Calculated properties

ordered W$_{0.8}$Mo$_{0.2}$ (C2/m, monoclinic), +1.6% (100) biaxial strain by GGA-PBEsol => N(E) within ~0.2 eV of E$_{F}$ 0.497 states/eV per atom, energy difference ΔE with respect to the unstrained lattice 13.04 meV/atom, direction-averaged in-plane stress σ$_{ip}$ (positive for tension) 8.332 GPa
half-Heusler LuPtBi (F-43m) by GGA-PBEsol => N(E) within ~0.2 eV of E$_{F}$ 0.071 states/eV per atom, polycrystalline shear modulus in the Voigt-Reuss-Hill approximation 44.43 GPa, VRH Young's modulus 116.6 GPa, C11 161.2 GPa, C12 74.81 GPa, C44 45.28 GPa
Ba$_{2}$AlSbO$_{6}$ (P4/mmm, tetragonal) by r²SCAN => softest optical mode frequency at q = 0 (negative if unstable) 115.0 1/cm
CdRh$_{2}$O$_{4}$ spinel, same cell size and shape as ZnRh$_{2}$O$_{4}$ by GGA-PBE => directionally averaged hole effective mass (harmonic mean) 2.300 m_0
perovskite LuCrO$_{3}$, +3% (001) biaxial strain by HSE (remark: not the ground state) => maximum spin magnetic moment on a single atom 2.442 μB [measured: unstrained LuCrO3 (orthorhombic perovskite (GdFeO3 type), Pnma): ordered moment 2.76 μB (for Cr, 1.5 K, neutron powder diffraction)]
rhombohedral BiFeO$_{3}$, +1.5% (0001) biaxial strain by HSE => calculated band gap E$_{g}$ 3.21 eV
blue gold (AuIn$_{2}$) by LDA => V/N 22.4 Å³/atom [measured: volume 22.91 Å³/atom (diffraction)]
Ta$_{3}$SbSe$_{10}$ (P4mm, tetragonal) by LDA => N(E) within ~0.4 eV of E$_{F}$ 0.390 states/eV per atom
γ-Si$_{3}$N$_{4}$, -0.5% (001) biaxial strain by GFN1-xTB (tight binding) => calculated band gap E$_{g}$ 4.54 eV [measured: unstrained Si3N4 (Fd-3m): band gap 5.05 eV]
Ta$_{6}$NbC$_{7}$ (R-3m, rhombohedral), under an applied pressure of 9 GPa by GGA-PBEsol => N(E) within ~0.4 eV of E$_{F}$ 0.304 states/eV per atom
TlMnLaMoO$_{6}$ (F-43m, cubic) by GGA-PBE => formation energy -1.95 eV atom⁻¹
IrCoCuAl (F-43m, cubic) by GGA-PBEsol (remark: without LO-TO splitting) => highest optical phonon frequency at Γ 334 1/cm
InGa$_{5}$P$_{3}$As$_{3}$ (Cm, monoclinic), -0.75% (001) biaxial strain by GFN1-xTB (tight binding) => V/N 23.2 Å³/atom
FeCoPdNi (Pmmm, orthorhombic), same cell size and shape as FePtPdNi by GGA-PBE => net magnetic moment μ 1.44 μB per atom [measured: unstrained Fe0.25Co0.25Ni0.25Pd0.25 (alloy, Fm-3m): saturation moment per atom 1.458 μB (50 K, isothermal magnetization curve)]
TiSb (Fm-3m, cubic) by PET-OMAD-S (machine-learned potential) => relative total energy (P63/mmc phase taken as zero) 161.2 meV/atom
wolframite-type ScNbO4 (P2/c) by rSCAN => V/N 11.8 Å³/atom